Computed values

Crystal  Symmetry  Case  Theory  Remark  Result  experimental value
HgIn2Se4  C2  -  HSE06@PBE  -  calculated E_gap 1.3 eV  HgIn2Se4 (I-4): band gap = 1.58 eV (experimental column of Table 2)
ZnCdRh4O8  F-43m  -  SevenNet-l3i5 (machine-learned potential)  -  E_form -0.8 eV atom⁻¹  -
SnGeSi10  Cm  neutral missing silicon atom (V_Si) (site 8 of 10), 36-atom supercell, elemental reference states  PET-OMAD-S (machine-learned potential)  -  energy of formation 3.1 eV  -
BaAg2Ga  R-3m  -  MACE-MPA-0 (machine-learned potential)  -  atomic volume 27 Å3/atom  -
Al2NP  P3m1  (11-20) surface plane, 10.5 Å slab  BLYP  -  VBM depth below vacuum 4.7 eV  -
V2Al5  P4/mbm  -  PBEsol  -  E_form -0.2 eV atom⁻¹  -
Cu2In2SSe3  C2  -  PBE  -  unit-cell edge length a 13.02 angstrom; unit cell dimension b 5.794 angstrom; c-axis lattice parameter 5.798 angstrom; mass per unit volume 5.305 g/cm³; average nearest-neighbour interatomic distance 2.422 angstrom; cell angle beta (conventional cell) 116.4 deg  -
MgZnTe2  Pmc21  (110) surface, 7.8 Å film  PBE  -  E_vac − E_CBM 3.4 eV  -
ScNi2  Fd-3m  neutral nickel antisite on the scandium site (Ni_Sc), Ni-rich limit, 24-atom supercell  MACE-MPA-0 (machine-learned potential)  -  energy of formation -0.5 eV  -
Pd2SiGe  Pmc21  (010) surface plane, 18.5 Å slab  LDA  -  vacuum work function 4.7 eV  -
SbGa2AlP4  C2  -  PBEsol  -  average DOS within approximately ±0.4 eV of the Fermi level 0.179 states/eV per atom  -
Sr2ZrTiO6  I4/m  (100) surface plane, 11.2 Å slab  PBEsol  -  VBM depth below vacuum 6.2 eV  -
Hf4C3N  Pm-3m  B substituting for C, 1 in 12  PBEsol  -  average DOS within approximately ±0.4 eV of the Fermi level 0.187 states/eV per atom  -
Ti3MoN2  Imm2  (010) surface plane, 4.2 Å slab  r2SCAN  -  average DOS within approximately ±0.2 eV of the Fermi level 0.887 states/eV per atom  -
Mg2CdZnTe4  P3m1  neutral missing zinc atom (V_Zn), 32-atom supercell, elemental reference states  MACE-MPA-0 (machine-learned potential)  -  energy of formation 1.7 eV  -
CsGa3  I-4m2  -  PBEsol  doubtful: it includes the strain energy of another functional's geometry  E_form -0.2 eV atom⁻¹  -